BaSrAg2PSb [Imm2, orthorhombic], lattice fixed to that of BaSrAg2AsSb | DFT-PBEsol | DOS within ~0.4 eV of EF 0.161 states/eV per atom
Mn7Pd9 [I4/mmm], at 6 GPa | DFT-PBEsol (remark: not the ground state) | DOS within ~0.4 eV of EF 0.518 states/eV per atom | spin polarisation near the Fermi level -16.72 % | largest atomic spin magnetic moment 3.843 μ_B
Au2CuAlTe4 [Aem2] | HSE03 | DOS within ~0.4 eV of EF 0.482 states/eV per atom
TiCoRhSi [Cmmm, orthorhombic], (001) plane strained biaxially by +2% | r2SCAN+rVV10 | DOS within ~0.4 eV of EF 0.583 states/eV per atom
ferberite (iron tungstate) [P2/c, monoclinic] | WC | DOS within ~0.4 eV of EF 0.496 states/eV per atom | spin polarisation near the Fermi level -99.73 % | largest atomic spin magnetic moment 3.606 μ_B [measured: ordered moment = 4.75 μB (for Fe, 30 K, neutron powder diffraction)]
BaCa2Ag3O6 [C2/m, monoclinic] | optB88-vdW | DOS within ~0.4 eV of EF 0.169 states/eV per atom
OsGaO4 [P2_1/c, monoclinic] | vdW-DF-cx | DOS within ~0.4 eV of EF 0.550 states/eV per atom
Ba5Ga5Sn [P-6m2], +3.6% biaxial strain in the (0001) plane | DFT-r2SCAN | DOS within ~0.4 eV of EF 0.356 states/eV per atom | ⟨σ∥⟩ (tension positive) 0.840 GPa
Sb3Te4 [P6_3/m, hexagonal] | PBEsol+D4+SOC | DOS within ~0.4 eV of EF 0.492 states/eV per atom
Hf2Zr2RuRh3 [Cm, monoclinic] | DFT-r2SCAN | DOS within ~0.4 eV of EF 0.435 states/eV per atom | total energy with respect to the Amm2 configuration with 40% unlike-atom pairs 15.80 meV atom⁻¹
UTcC2 [Pnma, orthorhombic] | mBEEF | DOS within ~0.4 eV of EF 1.231 states/eV per atom
Pt5Ni2Si2Ge2 [P3m1, trigonal] | DFT-PBEsol | DOS within ~0.4 eV of EF 0.399 states/eV per atom
MoIr [Pnma], -3% uniaxial strain along [001] | DFT (LDA) | DOS within ~0.4 eV of EF 0.773 states/eV per atom
Ti5Sn3 [P63/mcm] | DFT-PBEsol | DOS within ~0.4 eV of EF 0.927 states/eV per atom
ZnAuAg3 [Cm, monoclinic], ordered Cm structure with 56% unlike-atom pairs | N12 | DOS within ~0.4 eV of EF 0.270 states/eV per atom
In3NAs2 [P3m1, trigonal], at 2 GPa | DFT-r2SCAN | DOS within ~0.4 eV of EF 0.102 states/eV per atom
In5GaNAs5 [Cm, monoclinic], at 6 GPa | DFT (LDA) | DOS within ~0.4 eV of EF 0.115 states/eV per atom
HfVO4 [P-42_1m, tetragonal], lattice fixed to that of HfNbO4 | DFT-PBEsol | DOS within ~0.4 eV of EF 0.394 states/eV per atom | spin polarisation near the Fermi level 97.52 % | largest atomic spin magnetic moment 1.012 μ_B
Fe6AlSnC2 [P4/mmm, tetragonal], ordered P4/mmm structure with 67% unlike-atom pairs | DFT-r2SCAN | DOS within ~0.4 eV of EF 0.669 states/eV per atom | spin polarisation near the Fermi level -46.81 % | largest atomic spin magnetic moment 2.030 μ_B | energy relative to the ordered Fm-3m structure -5.278 meV atom⁻¹
ScMnPb [Pnma] | DFT-PBEsol | DOS within ~0.4 eV of EF 0.928 states/eV per atom | largest atomic spin magnetic moment 3.320 μ_B
TiNb3SSe7 [Pm, monoclinic] | rev-vdW-DF2 (remark: doubtful: a missing or small moment may come from starting with too little spin, or none) | DOS within ~0.4 eV of EF 0.681 states/eV per atom | spin polarisation near the Fermi level 5.71 % | largest atomic spin magnetic moment 0.309 μ_B
Hf4NbS8Te2 [P3m1] | rVV10 | DOS within ~0.4 eV of EF 0.317 states/eV per atom | G_Hill 23.47 GPa | isotropic Young's modulus in the Voigt–Reuss–Hill (VRH) scheme 58.28 GPa | elastic stiffness constant C11 119.2 GPa | elastic stiffness constant C12 24.74 GPa | elastic stiffness constant C13 11.92 GPa
carbon ditelluride [Ibam, orthorhombic], at 6 GPa | DFT (LDA) | DOS within ~0.4 eV of EF 0.405 states/eV per atom
Sr2ZrBiO6 [P21/c] | TASK | DOS within ~0.4 eV of EF 0.201 states/eV per atom